Computed values

crystal & symmetry & system & measured & theory & remark & atomic volume [Å3/atom] \\
\hline
YSc$_2$N$_3$ & C2/m & C2/m order with 50% unlike pairs & - & PET-OMAD-S+D3(BJ) (machine-learned potential) & - & 11.9 \\
PbCo$_3$N & No. 221 & - & - & r2SCAN & doubtful & 12.0 \\
HfCo6Ge3Si3 & P-6m2 & - & - & PET-OMat-S (machine-learned potential) & - & 12.6 \\
GaAl$_2$PAs$_2$ & P3m1 & - & - & optB88-vdW & - & 22.6 \\
NiCo$_2$SiGe & P$\bar{6}$m2 & +3% biaxial strain in the (0001) plane & - & PBE & - & 12.9 \\
Mg$_2$Sn$_2$GeO$_8$ & C2/m & - & - & MACE-MPA-0 (machine-learned potential) & - & 12.2 \\
wurtzite AlP & - & -2% uniaxial strain along [1-100] & - & GFN1-xTB (tight binding) & - & 21.3 \\
Sc2GaAlN4 & C2/m & - & - & LDA & - & 9.8 \\
Na$_6$CuCrF$_{12}$ & R$\bar{3}$ & - & - & PBE+U & - & 13.9 \\
AlBN$_2$ & R3m & - & - & MACE-MPA-0 (machine-learned potential) & - & 8.3 \\
Ta5WC6 & C2/m & - & - & PET-OMat-S (machine-learned potential) & - & 11.1 \\
HCoS2 & Cmcm & - & - & PBEsol & - & 13.4 \\
ordered SnS$_{1.25}$Se$_{0.75}$ & Cm & +0.8% uniaxial strain along [100] & - & PBEsol & - & 24.5 \\
Sn$_2$Pt$_2$S$_7$Se & P3m1 & -0.75% biaxial strain in the (0001) plane & - & PET-OMAD-S+D3(BJ) (machine-learned potential) & doubtful: it relaxed to a cell whose proportions differ from the given one's by over 8% & 18.5 \\
ZnS & P6$_3$mc & - & volume = 19.78 Å³/atom (16-layer polytype, diffraction) & PET-MAD-S 1.6+D3(BJ) (machine-learned potential) & - & 19.3 \\
ZnSnO$_3$ & P2/c & -1% biaxial strain in the (001) plane & - & r2SCAN & - & 11.0 \\
ZnGeN2 & P3m1 & - & ZnGeN2 (Pna21): volume = 11.40 Å³/atom (diffraction) & PBE+D3(BJ) & - & 11.8 \\
InAl$_2$N$_2$As & Imm2 & - & - & PET-OMat-S (machine-learned potential) & - & 15.5 \\
Li$_2$TaSbO$_6$ & R3 & - & - & MACE-MPA-0 (machine-learned potential) & - & 10.8 \\
zinc blende CdTe & - & - & volume = 34.01 Å³/atom (diffraction) & Stillinger-Weber (force field) & - & 34.0 \\
InAlO3 & R3m & - & - & vdW-DF2 & - & 11.9 \\
CuPt-ordered In$_{0.5}$Ga$_{0.5}$As & R3m & +2% biaxial strain in the (0001) plane & - & PBE & - & 27.6 \\
MoSTe & R3m & - & - & LDA & - & 19.9 \\
KBSe$_2$ & Cm & at 5 GPa & - & PBEsol & - & 20.9 \\
t-Se & - & +1% uniaxial strain along [0001] & unstrained Se (P3121): volume = 26.10 Å³/atom (diffraction) & optB88-vdW & - & 26.2 \\
MgO & P4$_2$/mnm & - & MgO (Fm-3m): volume = 9.33 Å³/atom (298 K, diffraction) & r2SCAN+D3(BJ)-ATM & - & 12.2 \\
CrAs & Pnma & -2.4% biaxial strain in the (100) plane & unstrained CrAs (Pnma): volume = 15.57 Å³/atom (diffraction) & PBE & - & 15.4 \\
cooperite (PtS) & - & +0.5% biaxial strain in the (100) plane & unstrained PtS (P42/mmc): volume = 18.36 Å³/atom (diffraction) & PET-OMAD-S (machine-learned potential) & - & 18.4 \\
Pb$_3$ZrTi$_2$Se$_9$ & P$\bar{3}$m1 & - & - & MACE-MPA-0 (machine-learned potential) & - & 27.1 \\
W$_3$MoSe$_2$Te$_6$ & Pm & -4.5% biaxial strain in the (001) plane & - & r2SCAN+D3(BJ) & - & 23.2 \\
Sr$_2$TiSnO$_6$ & P4/mmm & - & - & PBE & - & 13.1 \\
Li$_2$NbOsS$_6$ & R3 & - & - & LDA & - & 16.8 \\